* zinc blende SiGe, (110)-oriented surface, H-passivated thin film, t = 9.8 Å: HSE06@PBE calculated minimum vertical band gap 1.679 eV
* Cd₂SeTe (P3m1, No. 156), (112̄0)-oriented surface, 4.4-Å-thick slab: HSE06@PBE calculated minimum vertical band gap 2.950 eV
* rock salt LiCl (Fm3̄m, No. 225), (001)-oriented surface, 10.1-Å-thick slab: PBE calculated minimum vertical band gap 6.074 eV; vs expt.: bulk LiCl (Fm-3m): band gap = 9.33 eV
* Ge₂STe (R3m, No. 160), (112̄0)-oriented surface, 4.0-Å-thick slab: PBEsol calculated minimum vertical band gap 0.996 eV
* MgCdTe₂ (R3m, No. 160), (112̄0)-oriented surface, 9.3-Å-thick slab: GLLB-SC calculated minimum vertical band gap 3.202 eV
* NaNbCl₆ (P2₁/c, No. 14), 2D slab, 2-layer: r²SCAN+D3(BJ) calculated minimum vertical band gap 2.593 eV
* 2H-SnS₂, 2D slab, 1-layer-thick film: PBE0@PBE calculated minimum vertical band gap 3.385 eV; vs expt.: bulk SnS2 (CdI2 type, P-3m1): smallest direct gap = 2.88 eV (single crystal, forbidden direct transitions, optical absorption)
* Be₃ZnO₄ (Amm2, No. 38): PBEsol calculated minimum vertical band gap 3.531 eV
* InGaNAs (P3m1, No. 156), (112̄0)-oriented surface, 7.4-Å-thick slab: PBEsol calculated minimum vertical band gap 0.571 eV
* CaMgGe (F4̄3m, No. 216), (110)-oriented surface, 4.8-Å-thick slab: HSE06@PBE calculated minimum vertical band gap 1.014 eV
* In₃AlGa₂P₃As₃ (Cm, No. 8), (010)-oriented surface, 18.3-Å-thick slab: PBEsol+D3 calculated minimum vertical band gap 0.879 eV
* LiSbO₂ (P4mm, No. 99), 2D slab, 3-layer: PBE0@PBE calculated minimum vertical band gap 3.527 eV
* Mg₃ICl₅ (P31m, No. 157): r²SCAN+rVV10 calculated minimum vertical band gap 5.490 eV
* BeCd₂SSe₂ (Imm2, No. 44), (010)-oriented surface, 6.1-Å-thick slab: PBEsol calculated minimum vertical band gap 1.318 eV
* Bi₂O₂S (I4/mmm, No. 139), (100)-oriented surface, 7.6-Å-thick slab: HSE06@PBE calculated minimum vertical band gap 2.581 eV
* wurtzite MgTe, (112̄0)-oriented surface, 6.8-Å-thick slab: PBEsol calculated minimum vertical band gap 2.707 eV; vs expt.: bulk MgTe (β, wurtzite, P63mc): band gap = 3.49 eV (direct)
* BaGa₂As₂ (P2₁/c, No. 14), (010)-oriented surface, 4.9-Å-thick slab: HSE06@PBE calculated minimum vertical band gap 1.022 eV
* SnSi₂Ge₃ (I4̄m2, No. 119), (100)-oriented surface, H-passivated thin film, t = 8.1 Å: PBEsol calculated minimum vertical band gap 0.793 eV
* SrTe, (110) surface slab, roughly 9 angstroms thick: r2SCAN calculated minimum vertical band gap 2.209 eV
* SnPtS2Se2 (P2/m), sheet, 1 layer: rev-vdW-DF2 calculated minimum vertical band gap 1.488 eV
* Ba2HfO4 (I4/mmm), (001) surface, 6.8 Å film: PBE calculated minimum vertical band gap 2.668 eV
* B₃NP₂ (Imm2, No. 44): HSE06 calculated minimum vertical band gap 1.996 eV
* HfO2 (P42/nmc), (100) surface, 7.2 Å film: HSE06@PBE calculated minimum vertical band gap 5.647 eV; vs expt.: bulk HfO2 (monoclinic, P21/c): smallest direct gap = 5.61 eV (powder, 300 K, diffuse reflectance)
* AgBiS₂ (R3̄m, No. 166), (112̄0)-oriented surface, 8.0-Å-thick slab: PBE calculated minimum vertical band gap 0.861 eV
* orthorhombic ZnAs, (001)-oriented surface, 7.6-Å-thick slab: HSE06@PBE calculated minimum vertical band gap 1.506 eV
* rosiaite (PbSb₂O₆), (112̄0)-oriented surface, 8.1-Å-thick slab: HSE06 calculated minimum vertical band gap 3.487 eV
* Mo₃S₄SeTe (Cm, No. 8), 2D slab, 3-layer: HSEsol calculated minimum vertical band gap 1.078 eV
* B₃N₂P (Imm2, No. 44), (100)-oriented surface, 8.3-Å-thick slab: HSE06@PBE calculated minimum vertical band gap 2.952 eV
* BiSbGa₂Te₆ (Pm, No. 6), 2D slab, 2-layer: LDA calculated minimum vertical band gap 0.379 eV
* ZrGeTe4 (Cmc21), sheet, 2 layers: HSE06 calculated minimum vertical band gap 1.037 eV
* PbCdS₂ (R3̄m, No. 166), (101̄0)-oriented surface, 4.6-Å-thick slab: PBE+D3(BJ) calculated minimum vertical band gap 1.719 eV
* thortveitite-type In₂Ge₂O₇, (110)-oriented surface, 15.7-Å-thick slab: PBE0@PBE calculated minimum vertical band gap 4.312 eV; vs expt.: bulk In2Ge2O7 (C2/m): band gap = 4.43 eV